Computed values

triclinic O₈TiZr₃ (P1̄) by DFT-HSE06 -> calculated least direct gap 4.87 eV, calculated band gap with spin-orbit coupling 4.82 eV, density 5.50 g/cm³, energy above competing phases 37 meV/atom
Ti2Ge3Si (C2221), interstitial Fe by DFT-r2SCAN -> binding energy of one added Fe atom -1.86 eV, volume that one added Fe atom takes up 18.4 Å³, change of the cell's net moment with one Fe atom added 0.83 μB
TaHSe (P-3m1) by rev-vdW-DF2 -> net moment 0.0 μB per atom
monoclinic O₇Rb₆Si₂ (P2₁/c) by DFT-r2SCAN -> volume 19 Å³ per atom [measured: volume 18.53 Å³/atom (diffraction)]
tetragonal Ni₂SmSn₂ (P4/nmm), (201) surface, non-spin-polarized by DFT-r2SCAN -> work function 3.9 eV
MgPd72Si23 (P1) by DFT-r2SCAN -> net moment 0.0 μB per atom
orthorhombic Cu₂SnTe₃ (Imm2), (100) surface by r2SCAN+rVV10 -> work function 5.1 eV
triclinic Fe₂GeO₅ (P1̄) by DFT-r2SCAN -> energy of formation -1.7 eV per atom
Pt7Sn(SO4)8 (P-1) by DFT-HSE06 -> net moment 0.0 μB per atom
monoclinic S₆Sc₅ (C2/m) by DFT-PBEsol -> shear modulus 60 GPa, Young's modulus 147 GPa
sphalerite (zinc sulfide) by G0W0@r2SCAN (with r2SCAN's spin-orbit coupling added) -> calculated least direct gap by G0W0 with spin-orbit coupling 3.68 eV, calculated excess of the least direct gap over the band gap by G0W0 with spin-orbit coupling 0.00 eV
monoclinic C₈F₈N₈S₇SeSn₈ (Cm) by HSE06+D3 -> volume 19 Å³ per atom
orthorhombic La₃RhSn₂ (Pnma) by DFT-HSE06 -> calculated band gap 0.0 eV
monoclinic Pb₄(CO₃)I₆·H₂O (P2₁/m), (012) surface by HSE06, with the vacuum from r2SCAN+rVV10 -> ionisation energy by HSE06 5.96 eV, electron affinity by HSE06 at the most stable face 3.11 eV
CsNiAsO4 (R-3) by DFT-HSE06 -> net moment 0.0 μB per atom
monoclinic GeNi₂Si (P2₁/m), N at an interstitial site by DFT-r2SCAN -> volume that one added N atom takes up 10.1 Å³, change of the cell's net moment with one N atom added 0.00 μB
orthorhombic BaLu₂O₄ (Pnma) by DFT-r2SCAN -> volume 15 Å³ per atom
monoclinic Cu₂S₃Si (Cc), (133̄) surface by r2SCAN+rVV10 (remark: may be polar) -> surface energy 0.7 J/m²
orthorhombic CdHg₂S₂Se (Cmc2₁), neutral Se vacancy defect by r2SCAN+rVV10 -> change of the net moment by a vacancy 0.00 μB
Sc3Te (Cmcm) by DFT-PBEsol -> energy of formation -0.7 eV per atom
Mg2MnWO6 (P-1), (011) surface, on: anion by r2SCAN+U -> adsorption energy of H on an anion -0.23 eV
InSnCl3 (R-3) by DD-RSH-CAM -> calculated band gap by DD-RSH-CAM 4.09 eV
Ca3Rh2P2 (Pbcm) by DFT-r2SCAN -> net moment 0.0 μB per atom
orthorhombic AlSb₃Sr₃ (Cmce) by DFT-HSE06 -> calculated least direct gap 1.03 eV [measured: band gap 0.7 eV]